DFT results

Mo4InC2As (P-6m2, hexagonal)
functional: r2SCAN
mean atomic volume: 14 A^3/atom

BaAuO2 (P63/mmc, hexagonal)
functional: PBEsol
mean atomic volume: 23 A^3/atom

Pb3SnS4 (C2/m, monoclinic), +1.5% isotropic strain within the (001) plane
functional: optPBE-vdW
mean atomic volume: 27 A^3/atom

In6GaAs3Sb4 (Cm)
functional: r2SCAN
mean atomic volume: 31 A^3/atom

SnGeSi6 (Pm)
functional: GFN1-xTB (tight binding)
mean atomic volume: 23 A^3/atom

Cd4Co (I4/m, tetragonal), +1.5% isotropic strain within the (001) plane
functional: r2SCAN
remark: doubtful: this method may have relaxed the cell to another structure than the given one
mean atomic volume: 19 A^3/atom

HfZr2SiO8 (I-42m, tetragonal), P = 5 GPa
functional: MACE-MPA-0 (machine-learned potential)
mean atomic volume: 11 A^3/atom

Rb2InBiI6 (R3, rhombohedral)
functional: HSE06
mean atomic volume: 50 A^3/atom

GdCuO2 (P63/mmc), at 1.5 GPa
functional: PET-OMat-S (machine-learned potential)
mean atomic volume: 16 A^3/atom

ordered Mg0.5Hg0.5S (R3m, rhombohedral), P = 3 GPa
functional: PBEsol
mean atomic volume: 23 A^3/atom

MgSnTe2 (R-3m), at 2 GPa
functional: r2SCAN
mean atomic volume: 28 A^3/atom

ordered In0.5Al0.25Ga0.25Te (Cm, monoclinic)
functional: HSE06
mean atomic volume: 32 A^3/atom

Co4Ni (Immm)
functional: HSE06
remark: doubtful: the cell isn't fully relaxed
mean atomic volume: 12 A^3/atom

KMg4Sb3 (R-3m, rhombohedral), +3% isotropic strain within the (0001) plane
functional: HSE06
mean atomic volume: 32 A^3/atom

Sc2Pt4Cu2B (I4/mmm, tetragonal)
functional: PBEsol
mean atomic volume: 14 A^3/atom

Pt3Ge2 (P-3m1, trigonal)
functional: r2SCAN
mean atomic volume: 17 A^3/atom
observed: Pt3Ge2 (Pnma): volume 15.83 Å³/atom (diffraction)

ordered In0.5Al0.5Cl3 (C2, monoclinic)
functional: PET-MAD-S 1.6+D3(BJ) (machine-learned potential)
mean atomic volume: 24 A^3/atom

AuSn2 (C2/c, monoclinic)
functional: MACE-MPA-0 (machine-learned potential)
mean atomic volume: 25 A^3/atom
observed: AuSn2 (Pbca): volume 23.88 Å³/atom (diffraction)

ZrMo2Se8 (P-3m1)
functional: r2SCAN+D3(BJ)
mean atomic volume: 29 A^3/atom

silver tantalate (R-3c, rhombohedral)
functional: PBEsol
mean atomic volume: 12 A^3/atom
observed: AgTaO3 (R3c): volume 12.10 Å³/atom (diffraction)

chalcopyrite CuGaTe2 (I-42d)
functional: PBEsol
mean atomic volume: 27 A^3/atom

Hf4PtPd (P4/mmm, tetragonal)
functional: HISS
mean atomic volume: 19 A^3/atom

Pd3In2 (I4/mmm, tetragonal)
functional: PBEsol
mean atomic volume: 17 A^3/atom

chalcopyrite-type zinc silicon phosphide, -1% isotropic strain within the (100) plane
functional: r2SCAN
mean atomic volume: 19 A^3/atom

Nb5Ni (Cmmm, orthorhombic), -1% isotropic strain within the (001) plane
functional: MACE-MPA-0 (machine-learned potential)
mean atomic volume: 17 A^3/atom
observed: unstrained Nb5Ni (Fd-3m): volume 16.44 Å³/atom (diffraction)

Rb3Au2I (Immm, orthorhombic)
functional: r2SCAN+D3(BJ)-ATM+SOC
mean atomic volume: 44 A^3/atom

Na2LiO9 (Imm2, orthorhombic)
functional: PBEsol
mean atomic volume: 12 A^3/atom

Sc3LuO6 (P3m1, trigonal)
functional: HSE06
mean atomic volume: 11 A^3/atom

Ga5N4P (R3m, rhombohedral)
functional: r2SCAN+SOC
mean atomic volume: 13 A^3/atom

ZrTa2Mo6 (P-31m, trigonal)
functional: PET-OMat-S (machine-learned potential)
mean atomic volume: 17 A^3/atom

hexagonal zinc(II) selenide
functional: r2SCAN
mean atomic volume: 23 A^3/atom
observed: volume 22.39 Å³/atom (diffraction)

TiIr2Al (Fm-3m, cubic)
functional: PBEsol
mean atomic volume: 14 A^3/atom